DFT results

## VNbN2 [Pmm2, No. 25]
SevenNet-l3i5 (machine-learned potential) results
E_f: -1.0 eV per atom

## 1T-PtSSe, (0001)-plane biaxial strain: +2.4%, cell clamped out of plane
DFT (LDA) results
remark: doubtful
density of states N(E) averaged over approximately EF ± 0.2 eV: 0.169 states/eV per atom

## BiIn2GaO6 [R3]
DFT-PBEsol results
conduction-band effective mass: 1.04 m₀

## ordered CaZr0.5Ti0.5O3 [P4mm, No. 99]
DFT-PBE results
remark: doubtful: it includes the strain energy of another functional's geometry
E_f: -3.1 eV per atom

## PdPt3Ge2Si2 [Pm, No. 6], P = 2 GPa
DFT-r2SCAN results
longest Si bond length in the first coordination shell: 2.606 angstrom
(V − V0)/V0: -1.190 %

## GeSi3C3Sn [P3m1]
GFN1-xTB (tight binding) results
softest optical mode frequency at q = 0 (negative if unstable): 46.85 1/cm

## L12 AgAu3 [Pm-3m], +0.5% biaxial strain in the (001) plane
SevenNet-l3i5 (machine-learned potential) results
cell volume per atom: 18 Å³/atom

## Mo3NbS8 [Pmm2, No. 25], uniaxial [001] strain of +1.5%
r2SCAN+D3(BJ) results
unit-cell edge length a: 3.203 angstrom
length of lattice vector b: 12.14 angstrom
lattice constant c: 5.654 angstrom
D_calc: 4.812 g/cc
mean nearest-neighbor separation: 2.412 angstrom
distance from niobium to the closest atom in its first coordination shell: 2.433 angstrom

## TaNBr [Cmmm, No. 65]
DFT-PBE results
density of states N(E) averaged over approximately EF ± 0.2 eV: 0.454 states/eV per atom

## Cd4Mg2SeTe5 [Pmm2, No. 25]
DFT-PBEsol results
transverse wave speed cT in a polycrystalline solid: 1.612 km/s
θD from elastic constants: 168.5 K

## HfNbS4, sheet, -1% biaxial strain in its plane
DFT-PBEsol results
density of states N(E) averaged over approximately EF ± 0.2 eV: 0.350 states/eV per atom
energy relative to the unstrained structure: 2.608 meV/atom
mean in-plane stress (σxx + σyy)/2 (negative in compression): -1.136 N/m

## BiSb5Te6 [P3m1]
PBE+D3(BJ) results
unit-cell edge length a: 4.313 angstrom
lattice constant c: 23.48 angstrom
D_calc: 6.949 g/cc
mean nearest-neighbor separation: 3.031 angstrom

## NiAs-type manganese monoselenide [P63/mmc, No. 194], (0001) plane strained biaxially by -2%
PBE0 results
magnetic moment: 0.0 μB per atom

## ordered W0.875Mo0.125 [P-4m2, No. 115], uniaxial [110] strain of +1%
DFT-PBEsol results
remark: doubtful
density of states N(E) averaged over approximately EF ± 0.2 eV: 0.397 states/eV per atom

## orthorhombic barium metatitanate, (001) plane strained biaxially by +3%
DFT-PBEsol results
unit-cell edge length a: 4.073 angstrom
length of lattice vector b: 5.824 angstrom
lattice constant c: 5.598 angstrom
D_calc: 5.832 g/cc
mean nearest-neighbor separation: 2.069 angstrom
distance from barium to the closest atom in its first coordination shell: 2.718 angstrom
observed: BaTiO3 (Amm2): a = 3.99, b = 5.669, c = 5.682 Å (diffraction, on the paper's own axes); unstrained BaTiO3 (P4mm): density 6.017 g/cm³

## TaNb2VO8 [Cmmm, No. 65]
DFT-r2SCAN results
remark: doubtful: it includes the strain energy of another functional's geometry
E_f: -2.9 eV per atom

## ordered Cs0.5K0.5 [Pm-3m, No. 221], (001) plane strained biaxially by -2%
DFT-PBEsol results
remark: doubtful: the differences between the cells may be largely numerical noise or rounding
softest optical mode frequency at q = 0 (negative if unstable): 53.41 1/cm

## InCuCl4 [Cmmm, No. 65], P = 6 GPa
DFT-PBEsol results
length of lattice vector b: 8.302 angstrom
lattice constant c: 3.647 angstrom
D_calc: 4.423 g/cc
mean nearest-neighbor separation: 2.398 angstrom
average In-site bond length (6 nearest neighbors): 2.497 angstrom

## YNa2Te2F [Cmmm, No. 65]
DFT-PBEsol results
remark: without LO-TO splitting
highest phonon wavenumber at q = 0 (without LO–TO splitting): 332 1/cm

## Fe4TaCa [F-43m, No. 216]
MACE-MPA-0 (machine-learned potential) results
E_f: 0.1 eV per atom

## ordered AlSb0.25P0.75 [P-43m, No. 215], uniaxial [001] strain of +2%
DFT-r2SCAN results
energy relative to the unstrained structure: 2.402 meV/atom
applied uniaxial stress (σ > 0 for tension): 1.749 GPa

## magnesium scandium sulfide thiospinel, I-42d starting geometry
MS2 results
remark: doubtful: it includes the strain energy of another functional's geometry
E − E(I41/amd): 0.270 meV/atom

## pre-perovskite lead(II) titanate [I4/m, No. 87], (110) plane strained biaxially by -1%
DFT-PBEsol results
calculated bandgap: 2.2 eV

## VMnBiO6 [P42nm, No. 102]
PBE+U results
maximum local spin moment: 3.830 μ_B